Computed values

With PBEsol, we obtain for orthorhombic ZrMnPt2 (No. 47) (-0.5% biaxial strain in the (001) plane) (remark: not the ground state) a lattice constant a of 3.937 Å, a lattice constant b of 3.943 Å, a lattice constant c of 3.953 Å, a density of 14.51 g/cm³, a mean distance to the nearest neighbour of 2.786 Å and a shortest distance from Zr to its first shell of neighbours of 2.786 Å. Calculations on tetragonal La2Ni3ZnSb4 (No. 115) with AM05 (remark: doubtful: the average over energy may be far from the value at the Fermi level itself, and can even change the other way) yield a density of states within about 0.2 eV of the Fermi level of 0.403 states/eV per atom. Calculations on orthorhombic LaPtPd2Ga2 (No. 65) (-3.6% biaxial strain in the (010) plane) with LAK yield a density of states within about 0.2 eV of the Fermi level of 0.527 states/eV per atom. Calculations on orthorhombic SnH3Cl (No. 36) with vdW-DF yield a hole mass (harmonic mean over directions) of 1.820 m_e. Calculations on cubic PdNi4Ag (No. 216) (on the lattice of PdCu4Ag) with TPSS yield a density of states within about 0.2 eV of the Fermi level of 1.389 states/eV per atom, a spin polarisation near the Fermi level of -60.30 % and a largest spin moment on one atom of 0.540 μB. Calculations on cubic Ba2TiTaO6 (No. 225) (at 1.5 GPa) with WC yield a volume of 13 Å³ per atom. Calculations on H-type La2Si2O7 (P-1) (+0.8% uniaxial strain along [010]) with DD-RSH-CAM yield a calculated band gap of 8.6 eV. With PBEsol, we obtain for tetragonal AlMo8 (No. 139) a density of states within about 0.2 eV of the Fermi level of 0.551 states/eV per atom, a shear modulus (Hill average) of 112.4 GPa, a Young's modulus (Hill average) of 293.8 GPa, an elastic constant C11 of 410.6 GPa, an elastic constant C12 of 171.8 GPa and an elastic constant C13 of 165.4 GPa. Calculations on tetragonal WCo4Ga3 (No. 123) with WC yield a formation energy of -0.2 eV per atom. Calculations on orthorhombic Bi2Te3 (No. 43) (-2% biaxial strain in the (100) plane) with PET-OMat-S (machine-learned potential) (remark: doubtful: it relaxed to a cell whose proportions differ from the given one's by over 8%) yield a volume of 38 Å³ per atom. In experiments on unstrained Bi2Te3 (R-3m), the volume is 33.87 Å³/atom (diffraction). With BEEF-vdW, we obtain for cubic Cu7Ag (No. 225) a Poisson's ratio (Hill average) of 0.319, a longitudinal speed of sound in a polycrystal of 4.452 km/s, a transverse speed of sound in a polycrystal of 2.294 km/s and an elastic Debye temperature of 324.0 K. Calculations on trigonal W2Mo2Se3Te5 (No. 156) with optB88-vdW (remark: doubtful: it includes the strain energy of another functional's geometry) yield a formation energy of -0.2 eV per atom. With AM05, we obtain for monoclinic NiVO4 (No. 12) (remark: doubtful: it includes the strain energy of another functional's geometry) a formation energy of -1.7 eV per atom. Calculations on trigonal H2Mn2O3 (No. 164) with sX-LDA (remark: not the ground state) yield a net magnetic moment of 1.4 μB per atom. With optB88-vdW, we obtain for tetragonal Nb5Ir4Pd (No. 123) (+2% uniaxial strain along [001]) a calculated band gap of 0.0 eV. With RS-DDH, we obtain for tetragonal K3CrO8 (No. 121) a largest spin moment on one atom of 1.472 μB. Calculations on monoclinic Ni3Pt5Si4 (No. 5) with LDA yield a volume of 14 Å³ per atom. Calculations on tetragonal NbNO5 (No. 129) with HSE06 yield a calculated smallest direct gap of 4.272 eV. Calculations on tetragonal Mo4N3 (No. 139) with r²SCAN yield a density of 9.185 g/cm³, a mean distance to the nearest neighbour of 2.124 Å, a lattice constant a of 4.269 Å, a lattice constant c of 8.449 Å and a mean distance from the Mo site to its first shell of neighbours of 2.149 Å. Calculations on monoclinic SrPbCu4O6 (No. 12) (-1.5% uniaxial strain along [100]) with r²SCAN yield a longest distance from Sr to its first shell of neighbours of 2.647 Å and a mean transverse strain of 0.505 %. With mBJ, we obtain for tetragonal BaCdO2 (No. 129) an onset of strong absorption (10 per μm) of 3.864 eV, a reflectance at 589 nm of 11.03 %, a refractive index at 589 nm of 1.994, an extinction coefficient at 589 nm of 0.000, a refractive index at 193 nm of 2.321 and an extinction coefficient at 193 nm of 0.915. Calculations on rhombohedral In2Pb3S3Te3 (No. 160) with rVV10 yield a volume of 30 Å³ per atom. With WC, we obtain for In2SnI4 (C2/m) a calculated band gap of 1.3 eV. With r²SCAN, we obtain for trigonal CdTiTeO6 (No. 163) a lattice constant a of 5.168 Å, a lattice constant c of 9.620 Å, a density of 5.730 g/cm³ and a mean distance to the nearest neighbour of 1.976 Å. Calculations on tetragonal Al5N2P2As (No. 119) with PBEsol yield a volume of 16 Å³ per atom. Calculations on tetragonal ZrAu4 (No. 87) (-1% biaxial strain in the (001) plane) with HSEsol+SOC yield a calculated band gap of 0.0 eV. With HSE06, we obtain for Ni3Bi (I4/mmm) (remark: doubtful: it relaxed to a cell whose proportions differ from the given one's by over 8%) a formation energy of 0.1 eV per atom. With vdW-DF-C09, we obtain for Cu2RhCo4Ni (P4/mmm) (remark: doubtful: it includes the strain energy of another functional's geometry) a formation energy of 0.1 eV per atom. Calculations on In5AlAs4Sb2 (P3m1) with r2SCANh yield a calculated band gap of 0.3 eV. Calculations on trigonal Li2TiN2 (No. 164) with LDA yield a volume of 8 Å³ per atom. With HSE06, we obtain for hexagonal SnSSe (No. 186) (+3% biaxial strain in the (0001) plane, other dimensions held) a calculated smallest direct gap of 1.570 eV. Calculations on orthorhombic Ti3Rh2Cu2Al (No. 25) with BLYP yield a reflectance at 589 nm of 57.00 %, a refractive index at 589 nm of 3.191, an extinction coefficient at 589 nm of 3.482, a refractive index at 193 nm of 1.085 and an extinction coefficient at 193 nm of 2.195.